DFT results

Ta8W (space group #139), neutral antisite W on the Ta sublattice (W(Ta)) (14-fold site), W-rich environment, 27 atoms per supercell | r2SCAN | formation energy: -0.10 eV
VHf2TaC4 (space group #166), Zr atom occupying a Hf lattice site (Zr(Hf)), 1 in every 8 substituted | r2SCAN | density of states within about 0.4 eV of the Fermi level: 0.319 states/eV per atom
CaCuO2 (space group #63), Se atom occupying an O lattice site (Se(O)) (3-fold site), 1 in every 16 substituted | PBEsol | density of states within about 0.4 eV of the Fermi level: 0.232 states/eV per atom
NbTi2Si3C6 (space group #156), In atom occupying a Ti lattice site (In(Ti)) (site 1 of 2), 1 in every 6 substituted | PET-OMat-S (machine-learned potential) | substitution energy: 2.26 eV
A15 Ta3Sn, Be atom occupying a Sn lattice site (Be(Sn)), 1 in every 8 substituted | r2SCAN+SOC | density of states within about 0.4 eV of the Fermi level: 0.978 states/eV per atom
V4NiGa(010) slab (space group #65), 18.6 Å thick | LDA | theoretical band gap: 0.00 eV
VPt2Pd6 (space group Fmmm), (100) surface, 7.7 Å film | r2SCAN+SOC | density of states within about 0.2 eV of the Fermi level: 1.011 states/eV per atom
HfTiAsP (space group P63mc), Te substituting for P, 1 in 8 | AM05 (remark: doubtful: it includes the strain energy of another functional's geometry) | substitution energy: 2.33 eV
MgEr2 (space group I4/mmm), (001) surface, 6.6 Å film | PBEsol+SOC | magnetic moment: 1.44 μB per atom
Zr2AsN, (110) film, about 8 Å thick ({100} on the underlying cubic axes), with P for the outermost As | r2SCAN | theoretical band gap: 0.00 eV
ZrTiAg (space group #129) | r2SCAN+D3(BJ)-ATM | formation energy: -0.05 eV per atom
CoCuAl3 (space group R3m) | EAM (force field) (remark: without LO-TO splitting) | highest zone-center phonon: 294 cm⁻¹
Sc3Zn2Ga (space group #123), neutral Sc vacancy (V(Sc)) (next to 4 Ga and 4 Zn), 24-atom cell, chemical potentials of the pure elements | PBEsol | formation energy: 2.14 eV
SnSi2 (space group P2/m), As substituting for Si (site 2 of 4), 1 in 16 | HSE06 (remark: doubtful) | net spin moment of the cell: 0.250 μB | largest spin moment on one atom: 0.020 μB
lutetium pyrosilicate (Lu2Si2O7) (space group #14), (010)-oriented surface, 15.9 Å thick | vdW-DF2 (remark: doubtful: it includes the strain energy of another functional's geometry) | surface energy: 1.11 J/m²
V2Pd (space group #227), neutral Pd vacancy (Vac(Pd)), 24 atoms per supercell | AM05 | density of states within about 0.4 eV of the Fermi level: 1.009 states/eV per atom
strontium yttrium oxide (SrY2O4) (space group #227) | HSE06 | theoretical band gap: 5.32 eV; vs experiment: SrY2O4 (Pnma): band gap 6.1 eV (vacuum-ultraviolet reflectance)
Ca2Ir3AuGe4 (space group #115) | HSEsol | density of states within about 0.4 eV of the Fermi level: 0.463 states/eV per atom
Y3LuCu4C4 (space group #121) | optPBE-vdW (remark: doubtful: it includes the strain energy of another functional's geometry) | energy of mixing from YCuC and LuCuC in the P42/mmc structure: 0.775 meV/atom
Ni5Al3 (space group #55) | r2SCAN | formation energy: -0.56 eV per atom
RuRh, slab cut parallel to the (10-11) plane, film thickness ca. 9 Å, Miller–Bravais indices {20-21} in the underlying hexagonal lattice | HSE06 | work function: 4.64 eV
InCr4NiSe8 (space group F-43m) | PBEsol (remark: doubtful) | lattice constant a: 10.42 Å
palladium selenite (PdSeO3), neutral antisite Pd on the Se sublattice (Pd(Se)) in a sheet, 40-atom cell, chemical potentials of the pure elements | MACE-MPA-0 (machine-learned potential) (remark: doubtful: it relaxed to a cell whose proportions differ from the given one's by over 8%) | formation energy: 3.62 eV
CsCl-type CoGa | PBEsol | lattice constant a: 2.854 Å; vs experiment: a = 2.875 Å (B2)